{"compound": "trigonal MoRuIrO6", "space_group": "P3m1", "system": "(0001)-plane biaxial strain: -0.5%", "method": "mBEEF", "net spin moment [Bohr magnetons per atom]": 0.22}
{"compound": "tetragonal ordered In2P0.5As0.5Bi", "space_group": "P-42m", "method": "r2SCAN", "bulk modulus B0 [GPa]": 47}
{"compound": "BaHfS3", "space_group": "Cmmm", "method": "r2SCAN", "calculated lowest direct bandgap [eV]": 1.247}
{"compound": "tetragonal LaY2Cu", "space_group": "P4/mmm", "method": "HSE06", "remark": "doubtful: it includes the strain energy of another functional's geometry", "ΔHf [eV per atom]": -0.09}
{"compound": "rhombohedral VMo2CrO6", "space_group": "R3", "system": "pressure: 4 GPa", "method": "r2SCAN", "volumetric strain [%]": -1.456}
{"compound": "rhombohedral Li2CdSnBr6", "space_group": "R3", "system": "(10-10)-plane biaxial strain: -0.75%", "method": "r2SCAN", "cell volume per atom [Å³/atom]": 27.5}
{"compound": "monoclinic ScSn3C3N", "space_group": "Pm", "method": "HSE06", "remark": "without LO-TO splitting", "highest Γ-point phonon frequency [cm-1]": 671}
{"compound": "tetragonal Sc2CoIn", "space_group": "P4/mmm", "method": "v2-sregTM", "net spin moment [Bohr magnetons per atom]": 0.22}
{"compound": "rhombohedral KYS2", "space_group": "R-3m", "system": "(11-20)-plane biaxial strain: +2%", "lab value": "unstrained KYS2 (R-3m): volume = 25.54 Å³/atom (293 K, diffraction)", "method": "r2SCAN+D3(BJ)-ATM", "cell volume per atom [Å³/atom]": 26.3}
{"compound": "ReFePt", "space_group": "P3m1", "method": "PBEsol", "remark": "not the ground state", "net spin moment [Bohr magnetons per atom]": 0.43}
{"compound": "hexagonal TiNiP", "space_group": "P63/mmc", "method": "PET-OMat-S (machine-learned potential)", "bulk modulus B0 [GPa]": 171}
{"compound": "hexagonal ordered ScTe0.5S0.5", "space_group": "P63/mmc", "method": "OFR2", "DOS near EF (about ±0.2 eV) [states/eV per atom]": 0.342}